Computed values

Ca2WO5 (No. 14) | DFT-HSE06 | calculated direct band gap: 4.24 eV | calculated band gap in the presence of spin-orbit coupling: 4.18 eV
Cd5SeS4 (R3m) | HSE06+D3 | calculated direct band gap: 1.77 eV | calculated band gap in the presence of spin-orbit coupling: 1.64 eV | volumetric mass density: 5.08 g/cm^3 | E_hull (compound itself excluded from the hull): 6 meV atom⁻¹
Sn7O8 (F-43m) | DFT-HSE06 | calculated direct band gap: 2.56 eV
NaSn6Ge24MoTe32 (P1) | DFT-HSE06 | calculated direct band gap: 0.59 eV
Na2Ba(O2)(SO4) (No. 36) | DFT-HSE06 | calculated direct band gap: 4.36 eV | calculated band gap in the presence of spin-orbit coupling: 4.36 eV
GeNb2Te2Se2 (P21/c) | DFT-HSE06 | calculated direct band gap: 0.48 eV | calculated band gap in the presence of spin-orbit coupling: 0.17 eV
K3TeI (R3c) | r2SCAN+rVV10 | calculated direct band gap: 2.20 eV
BiMg2VO6 (No. 63) | DFT-HSE06 | calculated direct band gap: 4.69 eV
Cd3(OH)2Cl4 (No. 156) | HSE06+D3 | calculated direct band gap: 2.85 eV | volumetric mass density: 4.45 g/cm^3
rhombohedral GeSe (R3m), no spin | r2SCAN+rVV10 | calculated direct band gap: 0.52 eV [experiment: GeSe (Pnma): smallest direct gap 1.15 eV (single crystal, room-temperature absorption)]
Be2GaSi2N5 (P21) | DFT-HSE06 | calculated direct band gap: 5.93 eV
CsGaTiO4 (No. 33) | DFT-HSE06 | calculated direct band gap: 6.05 eV | calculated band gap in the presence of spin-orbit coupling: 6.05 eV